According to HSEsol, NiPS3 (C2/m) has a calculated smallest valence-to-conduction band gap at the same k-point of 2.857 eV and a largest on-site spin moment of 1.472 Bohr magnetons. Experimentally, it has a band gap of 1.6 eV and an ordered moment of 1.05 μB (monoclinic layered honeycomb, for Ni, quoted from earlier experiment).
At the DFT-r2SCAN level, Cd$_8$Co$_4$Mg$_4$CaSr$_2$Ba (I4/mmm) shows a mean density of states in a window of roughly ±0.4 eV centred on E$_F$ of 0.523 states/eV per atom.
According to MS-B86bl, NbV2Se4Te2 (P3m1) (spins ferromagnetic) has a mean density of states in a window of roughly ±0.2 eV centred on E$_F$ of 0.455 states/eV per atom, a spin polarisation in the vicinity of the Fermi level of 12.69 % and a largest on-site spin moment of 1.166 Bohr magnetons.
At the HSE06+D3 level, rhombohedral S (R-3) shows a calculated smallest valence-to-conduction band gap at the same k-point of 3.513 eV.
According to DFT-PBEsol, Co3Fe (P63/mmc) has an enthalpy of formation of 0.05 eV atom⁻¹.
According to mBEEF, CuPd$_2$Pt$_3$ (P$\bar{3}$m1) (at 3 GPa) has a V/N of 13.9 Å³/atom.
According to r2SCAN+D3(BJ), Nb$_2$TiPtS$_8$ (P3m1) (at 3 GPa) has a lattice constant a of 3.393 Å, a lattice parameter c of 21.79 Å, a crystal density of 5.238 g cm⁻³, a mean NN distance of 2.425 Å, a shortest S–X distance (X in the first shell) of 2.351 Å and a maximum first-shell bond length around sulfur of 2.471 Å.
According to DFT-HSE06, RuNbN (P4/nmm) has an enthalpy of formation of -0.70 eV atom⁻¹.
According to r2SCAN0, Al4NP2As (Pmm2) has a calculated band gap E$_g$ of 2.45 eV.
According to DFT-PBEsol, CdSr$_2$BaTe$_4$ (P2/m) has a calculated smallest valence-to-conduction band gap at the same k-point of 0.601 eV.
At the DFT (LDA) level, UAs (Fm-3m) shows a total energy with respect to the Pm$\bar{3}$m structure of -122.2 meV atom⁻¹ and a ν$_{VRH}$ of 0.317.
According to DFT-HSE06, Zn$_5$SeTe$_4$ (Cm) (+1% strain applied along the [001] axis) has a calculated band gap E$_g$ of 2.06 eV.
At the DFT-HSE06 level, AuYOTe (Cmme) (constrained to the YAuOSe lattice) shows a mean NN distance of 2.414 Å and an average distance from the Te site to its 2 nearest neighbors of 2.591 Å.
At the PET-OMAD-S (machine-learned potential) level, Sn2Zn2SeTe3 (I4/mmm) shows a minimum optical phonon frequency ω$_{min}$ at the Γ point (imaginary modes negative) of -60.78 cm⁻¹.
At the DFT-r2SCAN level, ordered Rb₁.₅K₀.₅CuSb (No. 6) (under uniaxial strain of -3.6% in the [100] direction) shows an average electron effective mass of 0.48 m_0.
At the DFT-r2SCAN level, Al3Y3AgCuHg (P-6) shows a crystal density of 6.366 g cm⁻³, a mean NN distance of 2.783 Å, a lattice constant a of 7.261 Å, a lattice parameter c of 4.111 Å and an average distance from the Hg site to its 9 nearest neighbors of 2.998 Å.